DFT results

Compound & Symmetry & Functional & Volume [Å^3/atom] & experimental value \\
\hline
Ta3Au & Cmmm & HSE06 & 17.7 & Ta3Au (Pm-3n): volume = 17.78 Å³/atom (diffraction) \\